Computed values

monoclinic RbPb₂Cl₅ [P2₁/c]
functional: DFT-r2SCAN
V/N: 28.7 A^3/atom

orthorhombic Sr₂Bi₂O₅ [Pnma]
functional: BLYP
V/N: 21.0 A^3/atom

orthorhombic Ag₄V₂O₇ [Pbca]
functional: r2SCAN+D4
V/N: 13.3 A^3/atom

cubic Au₂HfAl [Fm3̄m]
functional: DFT-PBEsol
V/N: 17.5 A^3/atom

bismuthinite (Bi₂S₃) [Pnma]
functional: vdW-DF-cx
V/N: 24.3 A^3/atom
lab value: volume 25.35 Å³/atom (diffraction)

monoclinic LaPO₄
functional: DFT-PBE
V/N: 13.2 A^3/atom
lab value: volume 12.66 Å³/atom (diffraction)

orthorhombic CaPtO₃ [Cmcm]
functional: BLYP
V/N: 12.2 A^3/atom
lab value: volume 11.40 Å³/atom (diffraction)

rhombohedral Bi₂Se₃
functional: PET-OMat (a learned potential that was trained on PBE), at its own relaxed structure and not DFT's
V/N: 31.9 A^3/atom
lab value: volume 28.38 Å³/atom (diffraction)